Calculated properties

## Mo4S4Se3Te (#156)
PBE+D3(BJ) results
a-axis lattice constant: 3.236 Å
c: 25.05 Å
ρ_calc: 6.408 g/cm³
mean nearest-neighbor separation: 2.482 Å

## InN2Sc (#166)
HSE06+D3(BJ) results
calculated VBM–CBM gap: 3.04 eV

## Cu2SeTe (#156)
LDA results
ρ_calc: 6.815 g/cm³
mean nearest-neighbor separation: 2.431 Å
a-axis lattice constant: 3.952 Å
c: 18.03 Å
avg. 1NN shell distance (Te site): 2.522 Å

## Hf2ZrS6 (R-3), -1% biaxial strain in the (0001) plane
SevenNet-0+D3(BJ) (machine-learned potential) results
lowest zone-centre optic mode frequency (negative when imaginary): 61.76 cm⁻¹

## B2CoFe (#31), [001], [100] shear strain component = +1.2%
PBE results
calculated VBM–CBM gap: 0.00 eV

## C5Hf4Zr (#166), (0001) in-plane biaxial strain of -1.5%
PBEsol results
a-axis lattice constant: 3.217 Å
c: 40.34 Å
ρ_calc: 11.92 g/cm³
mean nearest-neighbor separation: 2.290 Å
shortest bond length from Hf to its first coordination sphere: 2.286 Å
longest Hf–X distance (X = first-shell neighbor): 2.290 Å

## CrGaI2S2, freestanding sheet
MACE-MPA-0 (machine-learned potential) results
average in-plane Young's modulus of the sheet: 55.83 N/m

## YLuRu6C4 (P6/mmm), +1.5% biaxial strain in the (0001) plane
PBEsol results
density of states N(E) averaged over approximately EF ± 0.4 eV: 0.466 states/eV per atom
energy difference ΔE with respect to the unstrained lattice: 7.747 meV/atom
avg. in-plane stress (+ = tension): 7.129 GPa

## bütschliite C2CaK2O6, +3% [1-100] uniaxial strain
PBEsol results
calculated minimum vertical band gap: 4.395 eV

## AlCu3InO6 (#160)
SevenNet-l3i5 (machine-learned potential) results
lowest zone-centre optic mode frequency (negative when imaginary): 25.69 cm⁻¹

## HfO5W (#6), [010], [001] shear strain component = +1.2%
r2SCAN results
mean nearest-neighbor separation: 1.890 Å
shortest bond length from O to its first coordination sphere: 1.758 Å
longest O–X distance (X = first-shell neighbor): 2.112 Å

## NbO6Pb2Zr (#99), (001) in-plane biaxial strain of +1.2%
r2SCAN results
density of states N(E) averaged over approximately EF ± 0.2 eV: 0.260 states/eV per atom
energy difference ΔE with respect to the unstrained lattice: 2.703 meV/atom
avg. in-plane stress (+ = tension): 2.676 GPa

## CdI2-type hafnium disulfide
HSE06@PBE results
calculated VBM–CBM gap: 1.75 eV
lab value: band gap 1.96 eV (indirect)

## Zn2SnO4 (zinc orthostannate) (#55)
LAK results
calculated minimum vertical band gap: 2.286 eV

## LiNaS2 (#156), +1.5% biaxial (0001) strain at constant perpendicular cell length
HSE06@PBE results
calculated VBM–CBM gap: 2.29 eV

## CoNiGeSi (P21)
PET-MAD-S 1.6 (machine-learned potential) results
atomic volume: 11.5 Å³/atom

## VSe (vanadium monoselenide) (#225)
r2SCAN results
remark: not the ground state
largest single-site spin moment (m_max): 2.672 μB

## V2W3 (#12), under uniaxial strain of +3.6% in the [001] direction, other dimensions fixed
PBE results
density of states N(E) averaged over approximately EF ± 0.2 eV: 0.629 states/eV per atom

## Ge4SSeTe2 (Pm), +3.38% shear strain between [100] and [010]
rev-vdW-DF2 results
energy difference ΔE with respect to the unstrained lattice: 3.505 meV/atom
tangential stress: 1.310 GPa

## pyrochlore lanthanum dititanate (#227), +3% [110] uniaxial strain
PET-OMAD-S (machine-learned potential) results
atomic volume: 12.9 Å³/atom
lab value: unstrained La2Ti2O7 (P21): volume 12.65 Å³/atom (diffraction)

## CsF4LiZn (#123)
r2SCAN results
reciprocal of the direction-averaged inverse hole effective mass: 1.721 mₑ

## beta-germanium nitride, initial structure: P63/m
PBE+D3(BJ) results
structural energy difference relative to the I-43d form: -39.42 meV/atom

## NbSi2Ti (#65), (001) in-plane biaxial strain of -1.2%
PBEsol results
a-axis lattice constant: 3.493 Å
cell parameter along the b axis: 4.430 Å
c: 7.601 Å
ρ_calc: 5.561 g/cm³
mean nearest-neighbor separation: 2.562 Å
shortest bond length from Si to its first coordination sphere: 2.543 Å

## Sb4Ga3As7 (R3m)
PBE results
calculated VBM–CBM gap: 0.00 eV

## FeMnPt (#42), -4.5% [001] uniaxial strain
PBE results
density of states N(E) averaged over approximately EF ± 0.4 eV: 1.113 states/eV per atom
largest single-site spin moment (m_max): 2.589 μB
uniaxial stress (tension positive): -6.224 GPa

## Te (tellurium) (#221)
LDA results
density of states N(E) averaged over approximately EF ± 0.4 eV: 0.577 states/eV per atom

## AlAsGaSb (#160), (0001) in-plane biaxial strain of +1.6%
PET-OMAD-S (machine-learned potential) results
energy difference ΔE with respect to the unstrained lattice: 4.592 meV/atom
avg. in-plane stress (+ = tension): 1.759 GPa

## Cu2Ga2SSe3 (P3m1)
LDA results
atomic volume: 19.6 Å³/atom

## fluorite-type tin dioxide (#225)
LDA results
heat of formation: -1.79 eV/atom
lab value: SnO2 (P42/mnm): formation enthalpy -590 kJ/mol

## Mg3CTe (Pm-3m), -1.6% biaxial strain in the (001) plane
PET-OMat-S (machine-learned potential) results
energy difference ΔE with respect to the unstrained lattice: 4.047 meV/atom
avg. in-plane stress (+ = tension): -2.301 GPa

## tetragonal molybdenum dioxide
PBE results
density of states N(E) averaged over approximately EF ± 0.2 eV: 0.365 states/eV per atom
electron spin polarization in an energy window around EF: 49.81 %
largest single-site spin moment (m_max): 1.714 μB

## LiBe2SiGe (P4/nmm)
PET-OMAD-S (machine-learned potential) results
lowest zone-centre optic mode frequency (negative when imaginary): 86.97 cm⁻¹